crystal, space group, case, functional, remark, result, expt.
Ni1 Pt1, -, "film with its surfaces parallel to the (001) planes, about 8 Å thick, with Ru for the outermost Ni", PBEsol, doubtful, net magnetization 0.32 μB/atom, -
(100)-oriented Ge2 Pd2 Pt1 surface, Cmc2_1, 5.7 Å film, PBEsol, -, E_surf 1.32 J/m2, -
Hf2 Mg2 Pt3, R3m, "Cd substitutional on Mg (Cd_Mg) (13-fold site), 1 in 8", r²SCAN+SOC, -, DOS within ~0.4 eV of E_F 0.317 states/eV per atom, -
Ge2 Na1 Pd3, Imma, "Pt substitutional on Pd (Pt_Pd) (site 2 of 2), 1 in 18", MACE-MPA-0 (machine-learned potential), -, energy of substitution -0.05 eV, -
Ba3CaRu2O9, P63/mmc, "neutral Ru interstitial, 30-atom cell", r²SCAN+rVV10, not the ground state, net spin magnetisation per cell 8 μ_B; max. atomic spin moment m_s 1.343 μ_B, -
Cr1 Fr1 Se2, R3m, -, revTPSS, -, net magnetization 0.75 μB/atom, -
Al12 As22 Ga9 Ge2 In3, P1, close pair, r2SCAN, doubtful, calculated widest DOS gap near the Fermi level E_F 0.504 eV, -
Pb4 Se1 Sn1 Te4, I4mm, "neutral Pb-site vacancy (V_Pb) (site 4 of 4), 30-atom cell", r2SCAN, -, calculated widest DOS gap near the Fermi level E_F 0.782 eV; calculated gap between the highest occupied and lowest unoccupied levels 0.000 eV, -
Cu1 Sb2 U1, P4/nmm, -, PBEsol, -, net magnetization 0.58 μB/atom, -
Cr3 Ga1 Hf1 Se8, R3m, "neutral F interstitial (F_i), 26-atom cell", TPSSh, "doubtful: the moment doesn't fit the electron count, so bands are partly filled on this k-mesh", calculated gap between the highest occupied and lowest unoccupied levels 0.000 eV; net spin magnetisation per cell 18.5 μ_B; max. atomic spin moment m_s 3.375 μ_B, -
(311)-oriented L12 TaCo3 surface, Pm-3m, 6.5 Å film, PET-OMat-S (machine-learned potential), -, E_surf 2.84 J/m2, -
Fe2 Mn1 Ni7 Pd2, P-4m2, "Au substitutional on Pd (Au_Pd), 1 in 8", PET-OMat-S (machine-learned potential), -, energy of substitution 0.29 eV, -
BaCu2P4, Fddd, "(010) surface, 5.0 Å film", r²SCAN+SOC, -, VBM depth below vacuum 3.70 eV, -
delafossite AgAlO2, R-3m, "Ga substitutional on Al (Ga_Al), 1 in 7", GW (G0W0 from HSE06), -, calculated widest DOS gap near the Fermi level E_F 3.184 eV; calculated gap between the highest occupied and lowest unoccupied levels 3.184 eV, "undoped AgAlO2 (3-layer polytype, R-3m): band gap = 3.2 eV (powder, diffuse reflectance)"
HgGaAlS3Se, P1, -, mTASK, -, hole conductivity effective mass (directional harmonic mean) 0.559 mₑ, -
Al1 Ga1 In2 S4, C2, -, HSE06, -, ΔH_f -0.75 eV per atom, -